Computed values

Y2TaSbO8 [Cm] | DFT (PBE) | formation energy from the elements -2.7 eV/atom
S1 Se7 Sn1 W3 [P3m1, no. 156] | PBE+D3(BJ) | formation energy from the elements -0.4 eV/atom
Fe5 Ni3 Pt2 [P2/m, no. 10], at 8 gigapascals | DFT (PBEsol) | largest Fe–ligand distance in the first coordination shell 2.661 Å | dilatation ΔV/V -3.300 %
C8 Pb1 Si7 [P3m1, no. 156] | HSE06@PBE | calculated E_g (direct) 1.689 eV
NiSc [Pm-3m], +3% biaxial strain in the (001) plane | WC (remark: doubtful: the k-mesh, or the interpolation on it, may be too coarse) | DOS within ~0.2 eV of E_F 0.703 states/eV per atom
tetragonal barium titanate, at 5 gigapascals | HSE06 hybrid DFT | calculated bandgap 3.2 eV [measured: BaTiO3 (P4mm): band gap 3.3 eV (n-type)]
CoO [P63/mmc] | DFT (PBE) | DOS within ~0.2 eV of E_F 1.176 states/eV per atom | Fermi velocity averaged over the Fermi surface 1.560 10⁵ m/s | largest local magnetic moment (spin contribution) 2.303 Bohr magnetons [measured: CoO (Fm-3m): ordered moment 3.8 μB (for Co, bulk)]
Ge1 Ni3 Pd1 Si3 [Pm, no. 6] | r2SCAN meta-GGA | DOS within ~0.2 eV of E_F 0.304 states/eV per atom
Cl1 Na3 O1 [Pm-3m, no. 221], (111)-plane biaxial strain: -2% | DFT-LDA | atomic volume 16 Å³ per atom [measured: unstrained Cl1 Na3 O1 (Pm-3m): volume 18.18 Å³/atom (diffraction)]
CsNaF2 [P4/mmm] | PET-MAD-S 1.6 (machine-learned potential) | G_VRH 13.72 GPa | E_VRH 35.97 GPa | single-crystal elastic constant C11 50.82 GPa | single-crystal elastic constant C12 28.22 GPa | single-crystal elastic constant C13 15.23 GPa | single-crystal elastic constant C33 66.36 GPa
BaF2 [P-62m] | PET-OMAD-S (machine-learned potential) | atomic volume 17 Å³ per atom [measured: BaF2 (Fm-3m): volume 19.86 Å³/atom (diffraction)]
Fe1 Ni3 [Pmmn, no. 59], +3% [100]/[001] shear strain | DFT (PBEsol) | ⟨d_NN⟩ 2.427 Å | min. Fe–1NN distance 2.426 Å | largest Fe–ligand distance in the first coordination shell 2.504 Å
Mo2SSe3 [P-3m1], P-3m1 order with 20% unlike pairs | DFT (PBE) (remark: doubtful: it includes the strain energy of another functional's geometry) | formation energy from the elements -0.7 eV/atom
Si2 Sn3 [Cm, no. 8], (001)-plane biaxial strain: -1% | r2SCAN meta-GGA | largest Sn–ligand distance in the first coordination shell 2.834 Å | ε_zz (z normal to the (001) plane) 0.678 %
VSe2 (vanadium diselenide), 2D form, uniaxially strained by +0.5% along a shortest lattice vector | DFT (PBEsol) (remark: not the ground state) | energy difference ΔE with respect to the unstrained lattice 0.152 meV per atom | 2D uniaxial stress σ (positive in tension) 0.395 N/m
O8 Ti3 Zr1 [P-4m2, no. 115], at 12 gigapascals | RPBE | calculated bandgap 2.1 eV
Bi1 Ge1 Mg1 N1 [P3m1, no. 156] | DFT (PBEsol) | formation energy from the elements -0.1 eV/atom
Ga1 Mn1 Pt2 [Fm-3m, no. 225], at the lattice parameters of Co2MnGa | DFT (PBE) | magnetic moment 0.9 Bohr magnetons per atom
PbSe (lead selenide), 2D form | DFT (PBE) | VBM depth below vacuum 4.5 eV
LaTaO4 (lanthanum tantalate) [P-4m2, no. 115] | DFT (PBE) | atomic volume 13 Å³ per atom [measured: LaTaO4 (Cmc21): volume 13.61 Å³/atom (diffraction)]
bct tin [I4/mmm, no. 139] | r2SCAN meta-GGA | DOS within ~0.2 eV of E_F 0.522 states/eV per atom | Fermi velocity averaged over the Fermi surface 15.57 10⁵ m/s | G_VRH 10.73 GPa | E_VRH 30.08 GPa | single-crystal elastic constant C11 58.05 GPa | single-crystal elastic constant C12 42.56 GPa [measured: Sn (I41/amd): Young's modulus 55 GPa (polycrystal, rolled); Sn (tetragonal, I41/amd): shear modulus 18 GPa (298 K)]
LiRhIn2 [Fm-3m] | DFT (PBEsol) | atomic volume 17 Å³ per atom
Cu1 Ga8 Lu2 [P4/mmm, no. 123] | DFT (PBE) | calculated density 8.020 g/cm3 | ⟨d_NN⟩ 2.759 Å | unit cell dimension a 4.312 Å | unit-cell edge length c 10.81 Å | ⟨d⟩ from the Cu site to its 8 NNs 2.543 Å
GaAs (gallium arsenide) [P63/mmc, no. 194], at the lattice parameters of AlAs | PET-OMat-S (machine-learned potential) (remark: without LO-TO splitting) | top zone-centre optical mode 193 1/cm [measured: unstrained GaAs (F-43m): highest zone-centre phonon 268.2 cm⁻¹ (far-infrared ellipsometry)]
In1 N4 Sc2 Y1 [I-4m2, no. 119] | PET-OMAD-S+D3(BJ) (machine-learned potential) | formation energy from the elements -1.5 eV/atom
Hg1 N1 P1 Si1 [P-6m2, no. 187] | rev-vdW-DF2 | atomic volume 20 Å³ per atom
NiCuAl [I4mm] | DFT-LDA | DOS within ~0.2 eV of E_F 0.434 states/eV per atom | Fermi velocity averaged over the Fermi surface 6.774 10⁵ m/s
SiC (silicon carbide) [P-3m1, no. 164] | DFT (PBE) | DOS within ~0.4 eV of E_F 0.196 states/eV per atom
Bi1 Pd1 [P63/mmc, no. 194] | vdW-DF-C09 | DOS within ~0.2 eV of E_F 0.472 states/eV per atom | Fermi velocity averaged over the Fermi surface 8.482 10⁵ m/s
ScInO3 [R32], R32 order with 88% unlike pairs | DFT (PBEsol) | electron effective mass 0.33 m₀
C3Si3N8 [R3] | PET-OMat-S+D3(BJ) (machine-learned potential) | atomic volume 9 Å³ per atom
B2 silver fluoride, (001)-plane biaxial strain: +2% | DFT (PBE) | energy difference ΔE with respect to the unstrained lattice 2.998 meV per atom | average in-plane stress (σ_xx + σ_yy)/2 (tensile > 0) 1.954 GPa